Au2Lu (I4/mmm) was studied in DFT-PBE, where its volume per atom equals 20.3 Å3/atom. AlO6TaTi (Cm) was studied in DFT-r2SCAN, where its volume per atom equals 11.0 Å3/atom. orthorhombic GeS (Pnma) was studied in rev-vdW-DF2, where its volume per atom equals 21.4 Å3/atom. Measurements on it find a volume of 20.54 Å³/atom (diffraction). Within DFT-r2SCAN, Gd2Os9Ta9 (I4/m) is found to have a volume per atom of 16.9 Å3/atom.